Crystal	Space group	System	Method	Remark	net magnetization [μB per atom]	experimental value
tetragonal Cu-Co-Pt-Ni compound Cu2Co2PtNi	P4/mmm	-	HSE06	-	0.94	-
tetragonal sodium manganese antimonide NaMnSb	P4/nmm	-	r2SCAN+rVV10	-	0.00	-
cubic Ti-Rh compound Ti3Rh	Fm-3m	-	HSE06	not the ground state; doubtful: the cells may be in different spin or electronic states, so their differences needn't come from the stated change	0.77	-
CrMo	Fd-3m	on the lattice of VMo	PBEsol	-	0.00	-
hexagonal molybdenum vanadium telluride MoVTe4	P-6m2	ε = -4.5% along [1-100], all other strain components zero	optB88-vdW	-	0.16	-
cubic Nb-Mn-Cd compound NbMn4Cd	F-43m	-	r2SCAN	-	2.16	-
hexagonal cadmium manganese sulfide Cd2MnS3	P63mc	biaxially strained by +2% in the (11-20) plane	PBE0	not the ground state	0.83	-
L12 MnPt3	Pm-3m	biaxially strained by -1.6% in the (110) plane	HLE17	-	1.22	unstrained MnPt3 (Pm-3m): saturation moment per atom 1.01 μB
rhombohedral Ru-Co-Ni compound RuCo2Ni2	R-3m	-	r2SCAN	-	1.04	-
orthorhombic ordered Sr0.5Ca0.5IrFeGe2	C222	-	MS-B86bl	-	0.33	-
hexagonal titanium bismuth selenide TiBiSe2	P-6m2	-	r2SCAN	-	0.21	-
Mn2FeGa	F-43m	-	HSE12	-	2.89	Mn2FeGa (tetragonal Heusler (D0_22-type), I4/mmm): saturation moment per atom 0.1775 μB (5 K, magnetometry)
monoclinic hafnium vanadium platinum sulfide HfV2PtS8	C2/m	lattice fixed to that of HfSn2PtS8	r2SCAN	-	0.17	-
B2 CoFe	-	biaxially strained by -3% in the (111) plane	HSE06	-	2.48	unstrained CoFe (Pm-3m): saturation moment per atom 2.4 μB (nearly complete atomic order)
tetragonal Ta-Ni-Cu compound TaNi2Cu	I-4m2	lattice fixed to that of ZrNi2Cu	PBEsol	-	0.00	-
orthorhombic magnesium vanadium oxide Mg3VO4	Cmmm	-	MS2	not the ground state	0.38	-
ZrFe4Pd	F-43m	-	MS1	-	1.56	-
gamma′-TiCo3	-	-	r2SCAN	doubtful	0.70	-
trigonal cerium oxytelluride	P-3m1	-	HISS	-	0.40	-
rhombohedral Mn2InSbO6	R3	-	r2SCAN	not the ground state	1.00	-
tetragonal Zr-Co-Rh compound Zr2CoRh	P4/mmm	-	HSE06	-	0.40	-
rhombohedral CaFeBiHfO6	R3	-	r2SCAN+rVV10	not the ground state	0.50	-
1T-manganese dioxide	P-3m1	-	LDA (VWN)	-	1.00	-
tetragonal Co-Cu compound CoCu5	P4/mmm	-	LDA	-	0.26	-